Computed values

PBE run on MgCdIn4S8 [F-43m] finished: formation energy = -0.70 eV/atom
optB88-vdW run on ordered Sc0.75In0.25N (010) surface [C2/m], film 8.1 angstroms in thickness finished: electron affinity = 3.34 eV
PBE+D3(BJ) run on HfSSe [Cm], sheet, 1 layer (remark: doubtful) finished: mean electron effective mass = 0.37 m_e
PBEsol run on HfSnS2SeTe, two-dimensional crystal (remark: doubtful: it includes the strain energy of another functional's geometry) finished: energy of mixing from Sn2S2SeTe and Hf2S2SeTe as such sheets = 18.83 meV/atom
MS2 run on Hf3TaC4 [P-43m] (remark: doubtful: it includes the strain energy of another functional's geometry) finished: energy of mixing from HfC and TaC in the F-43m structure = -26.44 meV/atom
WC run on aluminum antimonide finished: theoretical band gap = 1.18 eV; vs experiment: band gap 1.6 eV (sphalerite, 298 K)
r²SCAN run on Y2Sc2In3N7 [Imm2] finished: mean electronic relative permittivity = 8.488, long-wavelength refractive index (mean over directions) = 2.913
PET-OMat-S (machine-learned potential) run on CaZrPt6 [P4/mmm], neutral Ca vacancy, 32-atom simulation cell, with respect to the elemental phases finished: formation energy = 3.48 eV
r²SCAN run on InGaAl4P4As2 [C2], neutral Al-on-Ga antisite, 48-atom cell, from the pure elements (remark: doubtful: it includes the strain energy of another functional's geometry) finished: formation energy = -0.44 eV
PET-MAD-S 1.6+D3(BJ) (machine-learned potential) run on ordered Cs0.25K0.75F [Pm-3m] finished: energy of mixing from CsF and KF in the Fm-3m structure = 60.00 meV/atom
PET-OMat-S+D3(BJ) (machine-learned potential) run on ε-indium monoselenide, neutral In vacancy (site 1 of 2), 32-atom cell, Se-rich growth conditions finished: formation energy = 1.28 eV
PBE run on AgCd2CCl [P4mm], N incorporated on the C sublattice, sublattice concentration 1/8 finished: lattice constant a = 4.646 Å, lattice constant c = 4.435 Å, mean distance from the doped site to its 6 nearest neighbours = 2.315 Å, change in volume per atom = 0.532 %
r²SCAN run on TaMoSe4 [C2/m], two-dimensional crystal, 2-layer finished: density of states within about 0.2 eV of the Fermi level = 0.538 states/eV per atom
PBE run on C54-titanium disilicide (010) surface, film 10.2 angstroms in thickness finished: density of states within about 0.2 eV of the Fermi level = 0.524 states/eV per atom
PW91 run on CoNi2Si6 (100) surface [Immm], film 7.6 angstroms in thickness (remark: doubtful: it includes the strain energy of another functional's geometry) finished: surface energy = 1.34 J/m2
r²SCAN run on ZrTiV2Si8 [C222] finished: mean distance from Zr to its 10 nearest neighbours = 2.707 Å
PBEsol run on GaAl2PSb2 [Cm] finished: volume = 25.7 Å³/atom
PBE+D4 run on CsCl-type potassium chloride (110) surface, film 13.6 angstroms in thickness (remark: doubtful: it includes the strain energy of another functional's geometry) finished: surface energy = 0.25 J/m2; vs experiment: KCl (Fm-3m): surface energy 0.11 J/m² (298 K)
r2SCAN+D3(BJ) run on zincblende gallium bismuthide [F-43m] finished: density of states within about 0.4 eV of the Fermi level = 0.074 states/eV per atom
MACE-MPA-0 (machine-learned potential) run on TiMoS2Se2 [P3m1], neutral S vacancy (site 2 of 4), 36-atom simulation cell, with respect to the elemental phases (remark: doubtful: it includes the strain energy of another functional's geometry) finished: formation energy = 2.55 eV
PBEsol run on CrB-type YGe [Cmcm], (001) surface, 11.9 Å film finished: work function = 3.29 eV
WC run on ZrSnS2TeSe, two-dimensional crystal (remark: doubtful) finished: work function = 5.53 eV
PBE run on gallium antimonide finished: bulk modulus = 44 GPa; vs experiment: bulk modulus 56.35 GPa (cubic, 298 K)
PBEsol run on CdMnSSe (11-20) surface [R3m], film 5.7 angstroms in thickness (remark: not the ground state) finished: net magnetic moment = 1.01 μB/atom
HSE06+D3(BJ) run on InGa3As3Sb (010) surface [Cm], film 10.4 angstroms in thickness finished: theoretical smallest direct gap = 1.392 eV
PBE+D3(BJ) run on Bi2Sb2Se3Te2S [Cm] finished: volume = 28.5 Å³/atom
HSE06 run on aluminium vanadate [I-4m2] finished: theoretical band gap = 1.63 eV
r²SCAN run on TaWN2 [Pmm2], Bi incorporated on the Ta sublattice (site 2 of 2), sublattice concentration 1/6 finished: substitution energy = 6.45 eV
PBEsol run on tungsten carbide (001) surface [Cmcm], film 8.9 angstroms in thickness finished: surface energy = 3.57 J/m2; vs experiment: WC (P-6m2): mean surface energy 2.8 J/m²
PBEsol run on Ag2PdSn (11-20) surface [P3m1], film 9.2 angstroms in thickness (remark: doubtful) finished: density of states within about 0.2 eV of the Fermi level = 0.407 states/eV per atom
r²SCAN run on ordered SnSe0.2Te0.8 (11-20) surface [R-3m], film 8.8 angstroms in thickness finished: electron affinity = 3.95 eV
PBEsol run on iron [Fm-3m] (remark: doubtful) finished: volume = 9.8 Å³/atom; vs experiment: Fe (Im-3m): volume 11.70 Å³/atom (8 K, diffraction)